- PtSSe3Zr, sheet: HSE06@PBE computed E_g 1.23 eV
- 4H-SiC in P63mc, +1.6% biaxial strain in the (11-20) plane, other dimensions held: HSE computed E_g 3.03 eV; vs measured: unstrained SiC (4H, P63mc): band gap 3.3 eV (approximate)
- zinc-blende CdSe in F-43m: PBE+D4 computed E_g 0.56 eV; vs measured: band gap 1.7 eV (sphalerite, 300 K, direct)
- hexagonal CuPt in P-6m2: SCAN computed E_g 0.00 eV
- Ge4NH4Br, sheet: revPBE computed E_g 1.41 eV
- triclinic NbO5Ta in P1, P1 order with 67% unlike pairs: HSE (remark: doubtful: the cells may differ in a second way, such as a distortion that only some of them made, so their differences needn't come from the stated change) computed E_g 3.76 eV
- rhombohedral ordered AlP0.75As0.25 in R3m, +6.75% shear strain between [1-100] and [0001]: GW (G₀W₀@PBEsol) computed E_g 1.80 eV
- BaSrHf2O6 in Amm2: mBJ computed E_g 5.22 eV
- orthorhombic B2Os2Th in Fddd: r²SCAN computed E_g 0.00 eV
- rhombohedral As2B5P3 in R3m, -1.5% uniaxial strain along [0001]: GGA-PBEsol computed E_g 0.97 eV
- HfGe in Fm-3m: TPSS computed E_g 0.00 eV; vs measured: HfGe (Pnma): band gap 0 eV (metallic, no gap)
- orthorhombic CaHf2O6Pb in Amm2, at 10 GPa: HSE06@PBE computed E_g 4.08 eV
- cubic CsF6LiNi in F-43m: GGA-PBE computed E_g 1.71 eV
- cubic hafnia, at 16 GPa: HSE computed E_g 5.76 eV; vs measured: HfO2 (phase not stated): band gap 6.0 eV (gate dielectric)
- zinc-blende cadmium sulphide in F-43m, at 8 GPa: GW (G₀W₀@PBE) computed E_g 2.41 eV; vs measured: CdS (sphalerite, F-43m) at ambient pressure: band gap 2.4 eV
- tetragonal MgPbS2 in P4/mmm: GGA-PBE computed E_g 0.00 eV
- orthorhombic NbTi5 in Pmmm, -2.4% biaxial strain in the (010) plane: GGA-PBE computed E_g 0.00 eV
- triclinic CuF8Na4Pd in P-1, +1.6% biaxial strain in the (100) plane, other dimensions held: HSE computed E_g 3.44 eV
- zinc telluride (ZnTe), -1% biaxial strain in the (001) plane: HSE06@PBE computed E_g 1.93 eV; vs measured: unstrained ZnTe (cubic, F-43m): band gap 2.28 eV (300 K, direct)
- rhombohedral ordered Hf0.25Zr0.75Se2 in R-3m, +5.4% shear strain between [0001] and [1-100]: WC computed E_g 0.00 eV
- Re2S4Se2V, sheet: GGA-PBE computed E_g 0.00 eV
- monoclinic GeHfSi3Ti in C2, +2.4% biaxial strain in the (001) plane, other dimensions held: GGA-PBEsol computed E_g 0.00 eV
- delafossite YCuO2 in R-3m, +1% uniaxial strain along [0001]: TASK computed E_g 3.53 eV; vs measured: unstrained YCuO2 (phase not stated): optical gap 3.5 eV
- beta-manganese pyrovanadate, +2.4% uniaxial strain along [010]: PBE0 computed E_g 1.92 eV; vs measured: unstrained Mn2V2O7 (beta, monoclinic thortveitite-like, C2/m): band gap 1.75 eV (powder, UV-vis diffuse reflectance)